formula; symmetry; system; method; remark; result; experiment
rhombohedral intermetallic PdAuAgSn; R-3m, rhombohedral; -; MACE-MPA-0 (machine-learned potential); -; E_f -0.2 eV/atom; -
rock-salt LaAs; Fm-3m; +1.5% biaxial strain in the (001) plane; DFT-PBE; -; cell volume per atom 30 Å3/atom; unstrained LaAs (Fm-3m): volume = 28.72 Å³/atom (diffraction)
trigonal Zr3CN2; P-3m1, trigonal; -; MACE-MPA-0 (machine-learned potential); -; cell volume per atom 12 Å3/atom; -
GaAl4Sb5; Imm2; +1.5% biaxial strain in the (100) plane, other dimensions held; DFT-PBEsol; doubtful; "direction-averaged optical dielectric constant 13.66; n_avg (long-wavelength limit, mean over directions) 3.697"; -